Computed values

At the r2SCAN meta-GGA level, LiYCu2P2(10-10) surface [P-3m1] (slab thickness = 13.6 Å) shows a workfunction of 4.54 eV.

According to DFT-LDA, aluminum substituting for gallium (10-fold site) in BaZn2Ga6 [P4/mmm] (site fraction 1/24) (remark: doubtful: it includes the strain energy of another functional's geometry) has a substitution energy E_sub of -0.10 eV.

According to DFT (PBEsol), Fe5As(0 1 0) surface [Cmmm] (slab thickness = 17.8 Å) has a workfunction of 5.14 eV.

At the DFT (PBEsol) level, Ti4C2O(0 0 1) surface [C2/m] (slab thickness = 9.2 Å) shows a surface energy γ of 2.42 J/m2.

At the WC level, Mg2AgF5 [Cmcm] shows a computed max. energy gap near EF of 2.148 eV and a computed energy gap between occupied and unoccupied states of 2.148 eV.

At the r2SCAN+SOC level, the (100) surface of Ag5Al3 [C2/m] (9.2 Å film) shows a near-Fermi-level density of states (DOS, window half-width ≈ 0.2 eV) of 0.316 states/eV per atom.

According to PBE0@PBE, LiNbF6 [R-3] has a computed max. energy gap near EF of 8.867 eV and a computed energy gap between occupied and unoccupied states of 8.867 eV.

At the r2SCAN+SOC level, indium substituting for silicon (4-fold site) in La2Au4GaSi3 [C222] (site fraction 1/9) shows a near-Fermi-level density of states (DOS, window half-width ≈ 0.4 eV) of 0.329 states/eV per atom.

According to DFT (PBEsol), a neutral Sc vacancy in SrSc2In3 [P4/mmm] (24-atom cell, from the pure elements) has an E_form of 1.16 eV.

According to r2SCAN meta-GGA, a (101) slab of Fe2Co4CGe2 (roughly 12 Å in thickness, a {111} face of the cubic parent, outermost cobalt substituted with iridium) has a near-Fermi-level density of states (DOS, window half-width ≈ 0.2 eV) of 0.596 states/eV per atom, a spin polarization around the Fermi energy of -31.26 % and a maximum site-projected spin moment of 2.721 μ_B.

At the mBEEF level, phosphorus substituting for oxygen (next to 4 La) in pyrochlore La2Ir2O7 (site fraction 1/28) shows a near-Fermi-level density of states (DOS, window half-width ≈ 0.4 eV) of 0.358 states/eV per atom.

At the r2SCAN meta-GGA level, S substituting for N in Fe6Ga2N [P4/mmm] (1 in 4) shows a substitution energy E_sub of 1.76 eV.

At the r2SCAN meta-GGA level, a neutral Na-on-Ag antisite in NaAgF4 [I4/mcm] (24-atom cell) (remark: doubtful: the cell, or its vacuum, may be too small for this result) shows a mean radial displacement of the defect's first coordination shell (positive outward) of 0.206 Å and a largest atomic shift in the host crystal of 0.671 Å.

Experiment gives NaAuI4O12 (P1) a = 5.479, b = 7.045, c = 8.195 Å (293 K, X-ray diffraction, on the paper's own axes). At the HSE06 hybrid DFT level, NaAuI4O12 [P1] shows a lattice parameter a of 5.719 Å, a length of lattice vector b of 7.099 Å and a lattice parameter c of 8.254 Å.

At the DFT-LDA level, sulfur substituting for nitrogen (site 4 of 4) in YSc6N7 [Immm] (site fraction 1/14) (remark: doubtful: it includes the strain energy of another functional's geometry) shows a substitution energy E_sub of 0.80 eV.

According to MACE-MPA-0+D3(BJ) (machine-learned potential), InRhO3 perovskite has a mean atomic volume of 11.3 Å3/atom.